## AlAs (Pa3̄)
GFN1-xTB (tight binding) results
volume: 19 Å³/atom
experimental value: AlAs (F-43m): volume = 22.67 Å³/atom (diffraction)

## ordered Sn₀.₅Ge₀.₅ (P6₃mc)
r2SCAN results
volume: 29 Å³/atom

## WMo3N4 (C2/m), +1.5% biaxial strain in the (001) plane
PBE results
lattice constant a: 12.63 Å
lattice constant b: 2.900 Å
lattice constant c: 4.923 Å
density: 10.63 g/cm³
mean distance to the nearest neighbour: 2.176 Å
shortest distance from Mo to its first shell of neighbours: 2.169 Å

## CdSn₃O₄ (Pmm2)
r2SCAN+D3(BJ) results
remark: doubtful
density of states within about 0.2 eV of the Fermi level: 0.044 states/eV per atom

## AgO (I4₁/a)
PBEsol+D3(BJ) results
remark: doubtful: the gap is so narrow that the bands may be crossed or inverted
theoretical smallest direct gap: 0.346 eV

## IrSi (Pm3̄m)
LDA results
density of states within about 0.2 eV of the Fermi level: 1.109 states/eV per atom
mean Fermi velocity: 3.394 10⁵ m/s

## Fe₃SSe₂ (P4/nmm), (001) biaxial strain, ε = +0.8%
rev-vdW-DF2 results
density of states within about 0.4 eV of the Fermi level: 0.706 states/eV per atom
spin polarisation near the Fermi level: -2.70 %
largest spin moment on one atom: 0.090 μB
energy relative to the unstrained cell: 1.110 meV/atom
mean in-plane stress, positive in tension: 1.400 GPa

## Rh₂Cu (I4/mcm), (100) biaxial strain, ε = +0.5%
PBE results
volume: 14 Å³/atom

## EuPdPb (Pnma)
PBE+U results
energy of formation: -0.6 eV/atom

## W, (110) biaxial strain, ε = +0.75%
EAM (force field) results
energy relative to the unstrained cell: 2.988 meV/atom
mean in-plane stress, positive in tension: 4.093 GPa

## Sc4Al3N7 (Immm), -1.2% biaxial strain in the (001) plane
PBEsol results
volume: 10 Å³/atom

## HfSnO4 (P-4m2)
PBE+SOC results
theoretical band gap: 1.7 eV

## Mg₂AgPt (Fm3̄m), external pressure of 8 GPa
LDA results
volume: 15 Å³/atom

## Co₃IrSiGe (Pm)
PBE results
density of states within about 0.4 eV of the Fermi level: 0.897 states/eV per atom
spin polarisation near the Fermi level: -18.87 %
largest spin moment on one atom: 0.945 μB

## topaz-type Al₂GeO₄F₂
r2SCAN+rVV10 results
theoretical band gap: 5.2 eV

## HgAl3 (P-6m2)
PBEsol results
remark: doubtful
mean Fermi velocity: 10.68 10⁵ m/s

## AuSn2 (Fm-3m)
PET-OMat-S (machine-learned potential) results
volume: 26 Å³/atom
experimental value: AuSn2 (Pbca): volume = 23.72 Å³/atom (diffraction)

## CdSnSi₂O₆ (C2/c), (001) biaxial strain, ε = +1.2%
HSE06@PBE results
theoretical band gap: 4.0 eV

## ordered PtNiGe₀.₅Si₀.₅ (P6̄m2)
MACE-MPA-0 (machine-learned potential) results
shear modulus (Hill average): 28.56 GPa
Young's modulus (Hill average): 81.61 GPa
elastic constant C11: 257.2 GPa
elastic constant C12: 216.6 GPa
elastic constant C13: 151.1 GPa
elastic constant C33: 208.8 GPa

## ordered Ga₀.₅Al₀.₅Sb (P3m1), -1.5% [112̄0] uniaxial strain
PBE+D3 results
mean electron mass: 0.05 m_e

## HfTaC₂ (P4/mmm)
LDA results
volume: 11 Å³/atom

## rock-salt SnTe
LDA results
longitudinal speed of sound in a polycrystal: 3.744 km/s
transverse speed of sound in a polycrystal: 2.207 km/s
elastic Debye temperature: 233.5 K
experimental value: longitudinal speed of sound = 3.23 km/s (298 K), transverse speed of sound = 1750 m/s (ultrasonic pulse echo), Debye temperature = 132 K (cubic)

## PbZnI₄ (P3m1)
PBEsol+D3 results
volume: 34 Å³/atom

## Sc2GeSiO7 (Cm)
PBEsol results
lowest optical phonon at the zone centre (negative if imaginary): 110.7 cm⁻¹